Computed values

1. OSr2Te in No. 129, at 6 GPa: HSE06 unit cell dimension a 4.637 Å, unit-cell edge length c 9.157 Å, mass density 5.377 g/cm^3, ⟨dNN⟩ 2.583 Å, shortest Sr–neighbor distance in the first coordination shell 2.309 Å, longest Sr bond length in the first coordination shell 2.448 Å
2. Ga2Hf6Ir in No. 189, at 8 GPa: r2SCAN unit cell dimension a 7.680 Å, unit-cell edge length c 3.281 Å, mass density 13.90 g/cm^3, ⟨dNN⟩ 2.753 Å, average of the 6 shortest interatomic distances from the Ir site 2.619 Å
3. F2Xe in No. 139, +1.5% uniaxial strain along [001]: HSE06+D3 unit cell dimension a 4.379 Å, unit-cell edge length c 7.258 Å, mass density 4.040 g/cm^3, ⟨dNN⟩ 1.995 Å, shortest F–neighbor distance in the first coordination shell 1.995 Å, longest F bond length in the first coordination shell 1.995 Å [lab value: unstrained F2Xe (body-centered tetragonal, I4/mmm): a = 4.315, c = 6.995 Å; unstrained F2Xe (tetragonal, I4/mmm): density 4.32 g/cm³ (single crystal, from unit cell, X-ray and neutron diffraction)]
4. CdGaSbS in R3m, +1.5% biaxial strain in the (11-20) plane: r2SCAN unit cell dimension a 4.299 Å, unit-cell edge length c 21.07 Å, mass density 5.027 g/cm^3, ⟨dNN⟩ 2.491 Å, shortest Sb–neighbor distance in the first coordination shell 2.625 Å, longest Sb bond length in the first coordination shell 2.818 Å
5. orthorhombic Re2U, +2% biaxial strain in the (001) plane: r2SCAN unit cell dimension a 5.958 Å, lattice parameter b 9.077 Å, unit-cell edge length c 8.061 Å, mass density 18.60 g/cm^3, ⟨dNN⟩ 2.607 Å, shortest U–neighbor distance in the first coordination shell 2.651 Å [lab value: Re2U (Cmcm): a = 5.6, b = 9.18, c = 8.46 Å (diffraction, on the paper's own axes)]
6. PSbZr2 in No. 194: r2SCAN unit cell dimension a 3.844 Å, unit-cell edge length c 13.32 Å, mass density 6.532 g/cm^3, ⟨dNN⟩ 2.696 Å
7. TaNb3AsP3 in Cm, -1.5% biaxial strain in the (001) plane: r2SCAN unit cell dimension a 11.81 Å, lattice parameter b 3.304 Å, unit-cell edge length c 6.830 Å, mass density 8.140 g/cm^3, ⟨dNN⟩ 2.526 Å, shortest Ta–neighbor distance in the first coordination shell 2.511 Å
8. MoS2Se2Ta, free-standing 2D crystal, +1% uniaxial strain along a shortest lattice vector: r2SCAN unit cell dimension a 3.375 Å, lattice parameter b 5.783 Å, ⟨dNN⟩ 2.472 Å, vertical height h between the lowest and highest atoms 3.199 Å, shortest Mo–neighbor distance in the first coordination shell 2.428 Å, longest Mo bond length in the first coordination shell 2.552 Å
9. BMg2Pt4 in No. 65, -1% biaxial strain in the (001) plane: r2SCAN unit cell dimension a 4.129 Å, lattice parameter b 11.78 Å, unit-cell edge length c 4.239 Å, mass density 13.53 g/cm^3, ⟨dNN⟩ 2.280 Å, shortest Pt–neighbor distance in the first coordination shell 2.065 Å
10. MnPd6In in I4mm: PBEsol unit cell dimension a 3.935 Å, unit-cell edge length c 15.51 Å, mass density 11.18 g/cm^3, ⟨dNN⟩ 2.729 Å
11. Ge3NiPt5 in No. 38: r2SCAN unit cell dimension a 3.579 Å, lattice parameter b 11.52 Å, unit-cell edge length c 6.525 Å, mass density 15.46 g/cm^3, ⟨dNN⟩ 2.451 Å, shortest Ge–neighbor distance in the first coordination shell 2.385 Å
12. Cs4N8Nb3Ta in No. 81: r2SCAN unit cell dimension a 6.210 Å, unit-cell edge length c 8.826 Å, mass density 5.384 g/cm^3, ⟨dNN⟩ 2.290 Å